Computed values

Q: What does PET-MAD-S 1.6 (machine-learned potential) give for AlAs<sub>8</sub>Ga<sub>5</sub>In<sub>2</sub> in I-4m2, No. 119?
A: The cell volume per atom is 24.2 Å³/atom.

Q: What does PET-MAD-S 1.6 (machine-learned potential) give for CaSnTe<sub>2</sub> in P4/mmm, No. 123?
A: The cell volume per atom is 32.4 Å³/atom.

Measurements on GaN (P63mc) find a volume of 11.52 Å³/atom (diffraction).
Task: estimate the CHGNet 0.3.0 (machine-learned potential) result for zinc-blende GaN in F-43m.
Answer: cell volume per atom 11.7 Å³/atom

Task: estimate the AM05 result for MgAl in Pmma.
Answer: cell volume per atom 18.8 Å³/atom

Task: estimate the DFT (LDA) result for S<sub>2</sub>Se<sub>2</sub>SnW in P-6m2, No. 187.
Answer: cell volume per atom 20.0 Å³/atom

Q: What does PET-OMat-S (machine-learned potential) give for LaPt2Si2 in P4/nmm?
A: The cell volume per atom is 18.5 Å³/atom.

Q: What does MACE-MPA-0 (machine-learned potential) give for Ta3NbV2N6 in P3?
A: The cell volume per atom is 10.7 Å³/atom.

Q: What does DFT-PBE give for Cs2NaLiSiO4 in P1?
A: The cell volume per atom is 18.0 Å³/atom.